Sr2CaGa3Sn3H3 (space group No. 146); PET-OMat-S+D3(BJ) (machine-learned potential) (remark: without LO-TO splitting); maximum zone-center phonon frequency (no LO-TO splitting) 1242 cm-1
Al3As2Sb (space group P3m1), -0.75% uniaxial strain along [0001]; PET-MAD-S 1.6 (machine-learned potential) (remark: without LO-TO splitting); maximum zone-center phonon frequency (no LO-TO splitting) 372 cm-1
Rb8GaNbO8 (space group No. 12); SevenNet-l3i5 (machine-learned potential) (remark: without LO-TO splitting); maximum zone-center phonon frequency (no LO-TO splitting) 721 cm-1
SnGeO4 (space group No. 14), (001) biaxial strain, ε = +0.8%; rigid-ion Morse (force field) (remark: without LO-TO splitting); maximum zone-center phonon frequency (no LO-TO splitting) 847 cm-1
tungsten(IV) sulfide (WS2) (space group No. 194), at the lattice parameters of WSe2; optB88-vdW (remark: without LO-TO splitting); maximum zone-center phonon frequency (no LO-TO splitting) 393 cm-1 [experiment: unstrained WS2 (P63/mmc): highest zone-centre phonon = 438.3 cm⁻¹ (powder, 300 K, infrared reflectance)]
dipalladium silicide (Pd2Si) (space group No. 189), 7.5 GPa; PET-OMat-S (machine-learned potential) (remark: without LO-TO splitting); maximum zone-center phonon frequency (no LO-TO splitting) 376 cm-1
Cu3Zn2Al (space group No. 123); PET-OMat-S (machine-learned potential) (remark: without LO-TO splitting); maximum zone-center phonon frequency (no LO-TO splitting) 282 cm-1
hafnium(IV) sulfide (HfS2), sheet, biaxially strained in plane by +2.25%; DFT (PBE) (remark: without LO-TO splitting); maximum zone-center phonon frequency (no LO-TO splitting) 304 cm-1